Calculated properties

As measured, unstrained S2W (3R, R3m) has a smallest direct gap of 2.06 eV (77 K, A exciton transition energy, exciton binding not added). HSE12s gives 3R-S₂W (under biaxial strain of +4.5% in the (0001) plane, other dimensions fixed) a theoretical minimum direct band gap of 1.620 eV.

HSE06 gives Al₂As₃Ga₂P (space group Fmm2, No. 42) (-1.5% biaxial strain parallel to (001)) a theoretical minimum direct band gap of 2.157 eV.

HSE06 gives calcium tin selenide (Ca₂SnSe₃) (space group P3̄m1, No. 164) a theoretical minimum direct band gap of 1.883 eV.

Measurements on GeMgN2 (Pna21) find a band gap of 4.28 eV (film, optical transmittance). PBEsol gives GeMgN₂ (space group R3̄m, No. 166) (-0.5% strain applied along the [112̄0] axis) a theoretical minimum direct band gap of 2.843 eV.